Calculated properties

We ran DFT (r2SCAN) on Cu2MgIn2S5 (space group Cm) and found that its volume is 21.5 Å³ per atom.

We ran r²SCAN+rVV10 on CdSb2 (space group P-3m1, #164) and found that its volume is 27.7 Å³ per atom.

We ran DFT (r2SCAN) on Ca2Ge3O8 (space group C2/m, #12) and found that its volume is 11.7 Å³ per atom.

We ran hybrid DFT (HSE06) on Mg4TeS3 (space group Pm-3m, #221) and found that its volume is 19.9 Å³ per atom.

We ran DFT (r2SCAN) on In3CuMg4 (space group P4/mmm, #123) and found that its volume is 20.8 Å³ per atom.

We ran DFT (r2SCAN) on Ba2CN2F2 (space group P-3m1, #164) and found that its volume is 20.1 Å³ per atom.

We ran r²SCAN+rVV10 on HgGeS (space group P21/m, #11) and found that its volume is 24.3 Å³ per atom.

We ran DFT (r2SCAN) on Ga3PdSr2 (space group P-6m2, #187) and found that its volume is 25.2 Å³ per atom.

We ran DFT (r2SCAN) on Ca3LaIn4 (space group R-3m) and found that its volume is 29.1 Å³ per atom.

When Al2CS (space group P-3m1) is calculated with r²SCAN+rVV10, the volume is 15.4 Å³ per atom.

When HfSrO3 (space group Pnma, #62) is calculated with DFT (r2SCAN), the volume is 13.7 Å³ per atom.

When YCuIn (space group P-62m) is calculated with r²SCAN+rVV10, the volume is 20.6 Å³ per atom.

We ran DFT (r2SCAN) on Nb4CN3 (space group Pm-3m, #221) and found that its volume is 10.9 Å³ per atom.

When AlCo2Ba2F11 (space group P32, #145) is calculated with r²SCAN+U, the volume is 13.7 Å³ per atom.

When BaTeO4 (space group P21/c, #14) is calculated with DFT (r2SCAN), the volume is 16.9 Å³ per atom. In the lab, BaTeO4 (P21/c) shows a volume of 16.71 Å³/atom (295 K, diffraction).

When CrDy3O6 (space group R-3, #148) is calculated with r²SCAN+U, the volume is 13.4 Å³ per atom.